First-principles data

Crystal & Symmetry & Case & Theory & Remark & Result & measured \\
\hline
RbRhS2 & R-3m & - & r²SCANh & - & volume 20.9 Å³ per atom & - \\
AlB2 & P6/mmm & uniaxially strained by +2% along [1-100], zero transverse strain & MS1 & - & calculated Eg 0.00 eV & - \\
C28H14Cl2N4 & P-1 & - & HSE06+D3(BJ) & doubtful: the k-mesh, or the interpolation on it, may be too coarse & calculated Eg 0.25 eV & - \\
CoAlSi & Pnma & - & vdW-DF-C09 & - & electronic DOS in a window of about ±0.4 eV centered on the Fermi energy 0.454 states/eV per atom & - \\
Y3CuAg2Sn3 & P-62m & - & LDA & - & calculated Eg 0.00 eV & - \\
anti-CdI2-type Ti2O & P-3m1 & +4.5% shear strain between [0001] and [1-100] & r2SCAN & - & electronic DOS in a window of about ±0.2 eV centered on the Fermi energy 0.331 states/eV per atom; average Fermi velocity 4.180 10⁵ m/s; energy difference ΔE with respect to the unstrained lattice 8.717 meV/atom; shear stress component 5.034 GPa & - \\
Sn4Se3SC4N4F4 & Pm & - & rev-vdW-DF2 & - & volume 20.4 Å³ per atom & - \\
CHBr3 & P63 & at 8 GPa & B3PW91 & - & calculated smallest direct gap 4.908 eV & - \\
Ta4N5 & I4/m & - & PBEsol & - & electronic DOS in a window of about ±0.2 eV centered on the Fermi energy 0.172 states/eV per atom & - \\
SnVS2Se2 & P-3m1 & - & rVV10+SOC & - & electronic DOS in a window of about ±0.2 eV centered on the Fermi energy 0.330 states/eV per atom; max. atomic spin moment ms 1.221 Bohr magnetons; largest orbital moment magnitude on any atom 0.017 Bohr magnetons & - \\
Hf4CrC2N3 & I4mm & - & OFR2 & not the ground state; doubtful: the cell isn't fully relaxed & electronic DOS in a window of about ±0.2 eV centered on the Fermi energy 0.544 states/eV per atom; max. atomic spin moment ms 0.001 Bohr magnetons & - \\
V5Pd & P4/mmm & (001)-plane biaxial strain: +0.8% & r2SCAN & - & volume 13.7 Å³ per atom & - \\
Ti6SiC2 & P-6 & - & HSE06 & - & calculated Eg 0.00 eV & - \\
ordered In0.25Al0.75As0.25Sb0.75 & R3m & - & PBEsol & - & calculated smallest direct gap 0.333 eV & - \\
Hf2MoC2N & Imm2 & - & PBEsol & - & volume 11.3 Å³ per atom & - \\
Ti6ZnSn & P4/mmm & uniaxially strained by -3% along [001], zero transverse strain & r2SCAN & - & electronic DOS in a window of about ±0.4 eV centered on the Fermi energy 1.185 states/eV per atom; energy difference ΔE with respect to the unstrained lattice 8.977 meV/atom; uniaxial normal stress (compression negative) -4.818 GPa & - \\
Sr8Ir4Fe3Co & R3m & - & SevenNet-0 (machine-learned potential) & - & C11 54.25 GPa; C12 41.60 GPa; C13 0.00 GPa; C33 0.16 GPa; C44 -0.03 GPa & - \\
ordered BaLaSb0.75As0.25 & Amm2 & - & PBEsol & - & volume 35.4 Å³ per atom & - \\
Mo3Rh2Cu3 & R32 & - & optB88-vdW & - & electronic DOS in a window of about ±0.2 eV centered on the Fermi energy 0.769 states/eV per atom & - \\
Fe2CoPt & I4/mmm & - & PET-OMat-S (machine-learned potential) & - & bulk modulus B0 131 GPa & - \\
Sc5Pt4Si & P4/mmm & - & PET-OMat-S (machine-learned potential) & - & lowest Γ-point phonon frequency excluding acoustic modes (imaginary reported as negative) 36.47 1/cm & - \\
Mg2Nb2O7 & C2/m & - & SOGGA & - & hole effective mass mh* harmonically averaged over directions 1.507 mₑ; median optical transition energy 7.747 eV & - \\
cinnabar (HgS) & - & - & HSE06+D3 & - & cell parameter along the c axis 9.617 Å; density ρ 7.604 g cm⁻³; average nearest-neighbor distance 2.366 Å; d_min(Hg–first shell) 2.366 Å; largest Hg–ligand distance in the first coordination shell 2.366 Å & c = 9.495 Å (α (cinnabar), X-ray diffraction), density = 8.09 g/cm³ (cinnabar) \\
TmCuGe & P63mc & uniaxial strain ∥ [11-20]: -1.2% & SevenNet-0 (machine-learned potential) & - & volume 18.3 Å³ per atom & - \\
TiNiCu4Al2 & Pmmm & - & HSE06 & - & calculated Eg 0.00 eV & - \\
Mn2CoGe & P4/mmm & (001)-plane biaxial strain: +3% & rVV10 & - & net magnetization 1.37 μB per atom & unstrained Mn2CoGe (F-43m): saturation moment per atom = 0.7475 μB (polycrystal, 5 K, SQUID) \\
TaPd6Bi & P4/mmm & - & PBEsol & - & bulk modulus B0 177 GPa & - \\
Sn2Pb2SSe3 & P3m1 & - & r2SCAN & - & volume 34.6 Å³ per atom & - \\
B2CSe & I-42d & - & AM05 & - & hole effective mass mh* harmonically averaged over directions 0.343 mₑ & - \\
Ti2Nb3Co5 & P4/mmm & same cell size and shape as Ti2Nb3Ru5 & r2SCAN & - & transverse wave speed cT in a polycrystalline solid 3.018 km/s; Debye temperature from elastic constants 404.1 K & - \\
TiSHBr & R3m & same cell size and shape as TiSHCl & HSE06+D3 & - & calculated Eg 1.88 eV & - \\
GdIn2 & P6/mmm & - & r2SCAN & - & volume 25.6 Å³ per atom & - \\